When Y6Rh2Al5ZnGe4 (Amm2, No. 38) is calculated with SevenNet-l3i5 (machine-learned potential), the VRH shear modulus G is 38.46 GPa, the modulus of elasticity (Hill average) is 101.4 GPa, the Poisson's ratio (Hill) is 0.319, the longitudinal acoustic velocity (polycrystalline average) is 5.008 km/s, the speed of sound (shear waves, polycrystal) is 2.584 km/s and the θ_D from elastic constants is 318.9 K.

We ran PBEsol on WCu4 (R-3m, No. 166) (remark: without LO-TO splitting) and found that its ω_max(Γ) is 252 1/cm.

We ran PBEsol on As4Al2NSb5 (Pm, No. 6) and found that its near-Fermi-level density of states (DOS, window half-width ≈ 0.4 eV) is 0.269 states/eV per atom.

We ran PBEsol on Hg2Mg5S4Se3 (R3m, No. 160) (+1.5% biaxial strain parallel to (11-20)) (remark: doubtful: the gap is so narrow that the bands may be inverted) and found that its average electron effective mass is 0.10 m_e.

When Au3Cu7 (C2/m, No. 12) is calculated with r2SCAN, the volume per atom is 13 Å³ per atom.

We ran r2SCAN on Co2Cu3NiAl6 (Pm, No. 6) (+4.5% strain along the [001] axis, no transverse cell relaxation) and found that its average distance from each atom to its closest neighbor is 2.483 angstrom, its minimum first-shell distance around Co is 2.432 angstrom and its distance from cobalt to the furthest atom in its first coordination sphere is 2.562 angstrom.

We ran PET-OMAD-S (machine-learned potential) on γ-MoC (P-6m2, No. 187) (+0.75% biaxial strain parallel to (0001)) and found that its volume per atom is 10 Å³ per atom.

We ran PBEsol on Hf4FeZn3 (P4/mmm, No. 123) (FM state) and found that its B_0 is 135 GPa.

We ran LDA on SbI3Cl8 (P-1, No. 2) and found that its volume per atom is 29 Å³ per atom. Measurements on it find a volume of 31.29 Å³/atom (diffraction).

We ran PBEsol on Fe3CoSi4 (R3, No. 146) and found that its C13 is 130.7 GPa, its C33 is 422.1 GPa, its C44 is 125.2 GPa, its max. atomic spin moment m_s is 0.496 μ_B, its Poisson's ratio (Hill) is 0.257 and its longitudinal acoustic velocity (polycrystalline average) is 7.817 km/s.

When CdZn2BiSb (P-3m1) (-1.5% biaxial strain in the (0001) plane, other dimensions held) is calculated with HSE06, the calculated bandgap is 0.0 eV.

When SnIn2GeP4 (Fmm2) is calculated with PET-OMAD-S (machine-learned potential), the volume per atom is 24 Å³ per atom.

We ran PBEsol on HgCdSeTe (Pmn2_1, No. 31) and found that its volume per atom is 31 Å³ per atom.

When Ni2CuAl (P4/mmm, No. 123) is calculated with PET-OMat-S (machine-learned potential) (remark: without LO-TO splitting), the ω_max(Γ) is 320 1/cm.

We ran rev-vdW-DF2 on Hf4S4Se3Te (P3m1, No. 156) and found that its volume per atom is 24 Å³ per atom.

We ran HSE06+BSE on ordered Ga0.5Al0.5Se (P-6m2, No. 187) (-3% biaxial strain parallel to (0001)) and found that its reflectance at 589 nm is 24.67 % and its refractive index at 589 nm is 2.974.

When ZrCoZn5 (P4/mmm, No. 123) (-2.4% biaxial strain parallel to (001)) is calculated with r2SCAN, the cell length a is 4.082 angstrom, the lattice parameter c is 6.465 angstrom, the volumetric mass density is 7.354 g cm⁻³, the average distance from each atom to its closest neighbor is 2.529 angstrom, the minimum first-shell distance around Co is 2.413 angstrom and the distance from cobalt to the furthest atom in its first coordination sphere is 2.413 angstrom.

We ran r2SCAN on VFeCoRh (Pmmm) (remark: doubtful) and found that its net spin moment is 0.7 Bohr magnetons per atom.

We ran PBEsol on Sr2BiNbO6 (C2/m, No. 12) (remark: without LO-TO splitting) and found that its ω_max(Γ) is 731 1/cm.

We ran MACE-MPA-0 (machine-learned potential) on scheelite-type PbWO4 and found that its VRH shear modulus G is 19.00 GPa, its modulus of elasticity (Hill average) is 52.47 GPa, its C11 is 101.7 GPa, its C12 is 66.78 GPa, its C13 is 59.90 GPa and its C33 is 88.27 GPa.

We ran r2SCAN on D019 Mn3Ge (+1.5% strain along the [0001] axis, no transverse cell relaxation) (remark: doubtful) and found that its spin polarisation in the vicinity of the Fermi level is -35.93 %.

When PbGe2Si5 (Pmm2) is calculated with r2SCAN, the volumetric mass density is 4.487 g cm⁻³, the average distance from each atom to its closest neighbor is 2.428 angstrom, the cell length a is 3.994 angstrom, the unit cell dimension b is 3.998 angstrom, the lattice parameter c is 11.42 angstrom and the ⟨d_NN⟩ (Pb site, 4-fold coordination) is 2.604 angstrom.

We ran PBEsol on VCo (P4/nmm) and found that its net spin moment is 0.4 Bohr magnetons per atom.

When TaTiMn4B2 (Amm2, No. 38) is calculated with SOGGA, the net spin moment is 0.1 Bohr magnetons per atom.